Calculated properties

Q: What does HSE06 give for WSnBaN4 (I-4)?
A: The calculated bandgap is 3.15 eV.

Q: What does HSE06 give for NaTl-type InLi?
A: The calculated bandgap is 0.00 eV.

Q: What does r²SCAN+rVV10 give for Eu2PBr2 (P-3m1)?
A: The calculated bandgap is 0.00 eV.

Q: What does HSE06 give for CuPt-ordered In0.5Ga0.5P?
A: The calculated bandgap is 1.54 eV.
Experiment gives it a band gap of 1.85 eV (CuPt-ordered, 298 K, ordered alloy, smallest gap observed).

Task: estimate the HSE06 result for O1-nickel dioxide (P-3m1).
Answer: calculated bandgap 2.48 eV

Task: estimate the r2SCAN result for Fe2LaCaO6 (P-1).
Answer: calculated bandgap 0.00 eV

Q: What does HSE06 give for CaGeP2 (I-42d)?
A: The calculated bandgap is 1.44 eV.

Task: estimate the PBE result for NbBaKSe4 (P2_1/m).
Answer: calculated bandgap 1.72 eV

Task: estimate the r2SCAN result for KInAt4 (I222).
Answer: calculated bandgap 2.23 eV

Q: What does HSE06 give for cesium nonachlorodibismuthate (R3m)?
A: The calculated bandgap is 4.06 eV.
When Cs3Bi2Cl9 (Pnma) is measured, the optical gap is 3.28 eV (the energy of the exciton peak, at room temperature, by spectroscopic ellipsometry, on a single crystal).

Q: What does HSE06 give for ZnMgGeSe4 (I-4)?
A: The calculated bandgap is 2.87 eV.

Q: What does GW (G0W0 from r²SCAN) give for HgCs2GeTe4 (I-42m) (start: r²SCAN)?
A: The calculated bandgap is 1.64 eV.

Q: What does r2SCAN give for PbTh3N (Pm-3m)?
A: The calculated bandgap is 0.00 eV.

Q: What does r2SCAN give for ZnPdCa (Pnma)?
A: The calculated bandgap is 0.00 eV.

Q: What does HSE06 give for BeNa2S2 (Ibam)?
A: The calculated bandgap is 4.74 eV.

Task: estimate the PBE result for Pt5Ta4Si3 (Pm).
Answer: calculated bandgap 0.00 eV

Q: What does r²SCAN+rVV10 give for PdCu2Sr2O4Cl2 (I4/mmm)?
A: The calculated bandgap is 0.53 eV.

Q: What does HSEsol give for Na2PdC2 (P-3m1)?
A: The calculated bandgap is 1.48 eV.
In experiments on it, the smallest direct gap is 2.09 eV (powder, diffuse reflectance).

Task: estimate the HSE06 result for LuCuS2 (P63mc).
Answer: calculated bandgap 2.32 eV

Task: estimate the HSE06 result for Cd3LuCsTe5 (R3m).
Answer: calculated bandgap 1.95 eV

Task: estimate the HSE06 result for double perovskite TaLuCa2O6.
Answer: calculated bandgap 5.68 eV

Task: estimate the DD-r²SCANH with spin-orbit coupling result for ordered K0.4Na0.6CdOF (P4mm).
Answer: calculated bandgap 2.66 eV

Q: What does r²SCAN+rVV10 give for BHS2 (P2_1/c) (no spin)?
A: The calculated bandgap is 2.69 eV.

Q: What does r²SCANh give for CaBa2PoO6 (Fm-3m)?
A: The calculated bandgap is 3.29 eV.

Q: What does r2SCAN give for ordered Cd0.75Zn0.25Te0.5Se0.5 (P2_1)?
A: The calculated bandgap is 1.23 eV.

Q: What does HSE06 give for IrTeCl (P-3m1)?
A: The calculated bandgap is 1.94 eV.

Task: estimate the HSE06 result for delafossite LuAgO2 (R-3m).
Answer: calculated bandgap 3.50 eV

Q: What does r²SCAN+rVV10 give for Na2NiO2 (Cmc21)?
A: The calculated bandgap is 1.48 eV.

Q: What does HSE06 give for SrCs2Ge4 (R3)?
A: The calculated bandgap is 1.93 eV.

Q: What does an optimally tuned hybrid give for CaSi2B2O8 (P2_1/c)?
A: The calculated bandgap is 9.75 eV.

Task: estimate the HSE06 result for URb2PoO6 (Fm-3m).
Answer: calculated bandgap 3.02 eV

Task: estimate the HSE06 result for BeCu3I5 (C222).
Answer: calculated bandgap 3.43 eV